Simulation summary

formula; case; method; computed band gap [eV]; expt.
metacinnabar (mercuric sulfide); (110) face, 6.2 Å thick film; HSE06; 1.76; HgS (F-43m): optical gap 0.54 eV (film, absorption edge from transmission and reflection)